Within EAM (force field), Fe6PtCo in P4/mmm (-3% biaxial strain in the (110) plane) is found to have a volume of 11.3 Å³/atom.

Cd4SnSiO8 in I-4 was studied in GGA-PBE, where its volume equals 15.1 Å³/atom.

Within GGA-PBEsol, Co2RhAl in Immm is found to have a volume of 11.9 Å³/atom.

SnGeCSe in R3m was studied in PBE+D3(BJ), where its volume equals 22.3 Å³/atom.

Au3Cu3Sn2 in Amm2 was studied in r²SCAN, where its volume equals 17.0 Å³/atom.

When unstrained BiSe (Fm-3m) is measured, the volume is 26.87 Å³/atom (diffraction). nevskite (bismuth monoselenide) (+1% biaxial strain in the (0001) plane) was studied in PET-OMAD-S+D3(BJ) (machine-learned potential), where its volume equals 27.5 Å³/atom.

As measured, Cd (P63/mmc) has a volume of 21.59 Å³/atom (diffraction). Within GGA-PBEsol, hcp cadmium is found to have a volume of 21.0 Å³/atom.

Measurements on Ba2ZnSb2 (Ibam) find a volume of 35.37 Å³/atom (200 K, diffraction). Within PET-MAD-S 1.6 (machine-learned potential), Ba2ZnSb2 in Ibam is found to have a volume of 35.8 Å³/atom.

Within LDA, Sn3MgO4 in R3m is found to have a volume of 16.4 Å³/atom.

Within PBE+D3(BJ), PbGeAs2 in P3m1 is found to have a volume of 29.8 Å³/atom.

manganese aluminum in Pm-3m was studied in PET-OMat-S (machine-learned potential) (remark: not the ground state), where its volume equals 12.7 Å³/atom.

Experiment gives unstrained TiO2 (I41/amd) a volume of 11.17 Å³/atom (diffraction). anatase (titanium dioxide) (-2% biaxial strain in the (001) plane) was studied in PBEsol+D3(BJ), where its volume equals 11.1 Å³/atom.

PbCdSeTe in R3m was studied in GGA-PBEsol, where its volume equals 27.6 Å³/atom.

Within MACE-MPA-0 (machine-learned potential), VNbO4 in Cmmm is found to have a volume of 11.6 Å³/atom.

As measured, unstrained Bi4Te3 (R-3m) has a volume of 34.22 Å³/atom (diffraction). Within LDA, pilsenite (Bi4Te3) (+3% biaxial strain in the (0001) plane) is found to have a volume of 33.9 Å³/atom.

Experiment gives SiO2 (P212121) a volume of 15.57 Å³/atom (diffraction). Within GGA-PBEsol, silica in P212121 is found to have a volume of 14.9 Å³/atom.

Within GGA-PBEsol, AgHV2O6 in R3 is found to have a volume of 10.4 Å³/atom.

Within r²SCAN, Re2RuB2 in P4/mbm is found to have a volume of 10.8 Å³/atom.

CdHgSTe in Pmm2 (+2% biaxial strain in the (001) plane) was studied in PBE+D4, where its volume equals 30.5 Å³/atom.

ZnSnO2 in Imma (at 6 GPa) was studied in GGA-PBE, where its volume equals 15.2 Å³/atom.

In experiments on Na2SiO3 (Cmc21), the volume is 12.58 Å³/atom (diffraction). Na2SiO3 in Cmc21 was studied in MACE-MPA-0 (machine-learned potential), where its volume equals 13.4 Å³/atom.

Experimentally, AlN (P63mc) has a volume of 10.43 Å³/atom (diffraction). Within PBE+D4, aluminum nitride in Fm-3m is found to have a volume of 8.2 Å³/atom.

As measured, LiAg2In (Fm-3m) has a volume of 17.72 Å³/atom (diffraction). Within GGA-PBE, Heusler LiAg2In is found to have a volume of 18.3 Å³/atom.

ordered MgS0.625Se0.375 in P3m1 was studied in PBE+D3(BJ), where its volume equals 23.5 Å³/atom.

TaZrV2Si4 in Pmm2 was studied in r²SCAN, where its volume equals 15.1 Å³/atom.

Si5Ge7 in Cm (at 2 GPa) was studied in Tersoff (force field), where its volume equals 21.0 Å³/atom.

AgCuAl2 in P-6m2 (-1% biaxial strain in the (0001) plane) was studied in GGA-PBEsol, where its volume equals 14.5 Å³/atom.

Measurements on NbN (P-6m2) find a volume of 10.44 Å³/atom (diffraction). WC-type niobium nitride in P-6m2 was studied in WC, where its volume equals 10.8 Å³/atom.

TaNi3Cu3Ga in Pmmm was studied in MACE-MPA-0 (machine-learned potential), where its volume equals 12.5 Å³/atom.

Fe2Co5Pd3 in P3m1 was studied in GGA-PBEsol, where its volume equals 12.0 Å³/atom.

Within revTPSS, MgHg2Zn2S5 in Imm2 is found to have a volume of 22.7 Å³/atom.

In the lab, TiH2 (I4/mmm) shows a volume of 7.25 Å³/atom (diffraction). Within PET-OMAD-S (machine-learned potential), ε-titanium hydride is found to have a volume of 7.0 Å³/atom.